Pt2Ga (Pmma): calculated and measured properties

Volume. Calculations give 14.92 Å³/atom with r2SCAN. In the lab it is 14.67 Å³/atom (diffraction) and 14.74 Å³/atom (diffraction).